PET-MAD-S 1.6 (machine-learned potential) run on ordered AlAs0.5Sb0.5 in P3m1 finished: V/N = 26 Å3/atom
MACE-MPA-0 (machine-learned potential) run on Cd2HgMgSe4 in Pmm2, uniaxially strained by +1.5% along [010] finished: V/N = 30 Å3/atom
PBEsol run on Sr2BiTaO6 in R-3, +2% biaxial strain in the (0001) plane finished: V/N = 15 Å3/atom
r²SCAN run on ordered TiSi0.5Ge0.5 in Pmmm, under 5 GPa finished: V/N = 15 Å3/atom
PET-OMat-S (machine-learned potential) run on C7Si5 in P3m1 finished: V/N = 10 Å3/atom
CHGNet 0.3.0 (machine-learned potential) run on titanium trifluoride (TiF3) in Pm-3m finished: V/N = 15 Å3/atom; vs experiment: TiF3 (R-3c): volume = 14.53 Å³/atom (diffraction)
rev-vdW-DF2 run on SnReTe4 in P-6m2 finished: V/N = 28 Å3/atom
PBE run on Pb2SnNbO6 in P4/mmm finished: V/N = 15 Å3/atom
LDA run on 2H-WSe2 in P63/mmc, at 6 GPa finished: V/N = 18 Å3/atom; vs experiment: WSe2 (P63/mmc) at ambient pressure: volume = 20.15 Å³/atom (diffraction)
GFN1-xTB (tight binding) run on CSi4 in C2/m, under 9 GPa finished: V/N = 16 Å3/atom
PBE run on GdLaO2S in P3m1 finished: V/N = 19 Å3/atom
PBE+D3(BJ) run on HfMoS4 in Pm, +1% equibiaxial strain in (001) finished: V/N = 19 Å3/atom
PET-OMat-S (machine-learned potential) run on ordered InAs0.5Sb0.5 in Cm finished: V/N = 33 Å3/atom
SevenNet-0 (machine-learned potential) run on Ge2O8SiSn in Pmmm finished: V/N = 10 Å3/atom
LDA run on Bi2CdGa2 in Cmmm finished: V/N = 25 Å3/atom
PW91 run on wurtzite Si0.5Ge0.5, uniaxially strained by +1% along [1-100] finished: V/N = 22 Å3/atom